DFT results

BePbZn2S4 (I-42m, tetragonal); B3LYP+SOC; bulk modulus: 59 GPa
ScTaO4 (C2/c, monoclinic); DD-RSH-CAM; computed smallest direct gap: 6.668 eV
BaRhAsO6 (P312, trigonal); r2SCAN+rVV10; largest spin moment on one atom: 0.969 μB
SrPb2S3 (P-3m1, trigonal); SCAN+rVV10; hole mass (harmonic mean over directions): 0.286 m_e
Cs2AsCl5 (I4mm); vdW-DF-cx; hole mass (harmonic mean over directions): 2.367 m_e
CaRhNiSn2 (I-4m2, tetragonal); r²SCAN; formation energy: -0.46 eV per atom
Mg2HgO3 (Cmcm); r²SCAN; density: 7.216 g/cm³; mean distance to the nearest neighbour: 2.089 Å; lattice constant a: 4.562 Å; lattice constant b: 13.66 Å; lattice constant c: 4.391 Å; mean distance from the Hg site to its 6 nearest neighbours: 2.342 Å
NaMgAs (F-43m, cubic), keeping the NaMgSb lattice; MN15-L; computed band gap: 0.82 eV
CoTeI (Pmmn), at 2 GPa; rVV10 (remark: without LO-TO splitting); highest zone-center phonon: 239 cm⁻¹
NbF4 (I4/mmm, tetragonal), uniaxial strain ε = -2% along [100]; vdW-DF-cx; volume: 13.2 Å³ per atom
Ca2AuZn6 (P-3m1, trigonal); r2SCAN+rVV10+SOC; volume: 18.0 Å³ per atom
Cd2HfSnO6 (R3, rhombohedral), biaxial ε∥ = +1.5%, (0001) plane; r²SCAN; energy relative to the unstrained cell: 5.952 meV/atom; mean in-plane stress, positive in tension: 5.022 GPa
TiFeCoSi (F-43m, cubic), (001)-plane biaxial strain: +1.5%, cell clamped out of plane; PBEsol; magnetic moment: 0.25 μB per atom; vs experiment: unstrained TiFeCoSi (F-43m): saturation moment per atom 0.3108 μB (magnetometry)
YW2Si2C (P4/mmm); SevenNet-l3i5 (machine-learned potential); formation energy: -0.39 eV per atom
La4Te2Se2H3F (Cm, monoclinic); r²SCAN; volume: 21.9 Å³ per atom
NaCuC2 (P4/mmm, tetragonal), uniaxial strain ε = +0.5% along [100]; PBEsol (remark: doubtful); static dielectric constant: 7.0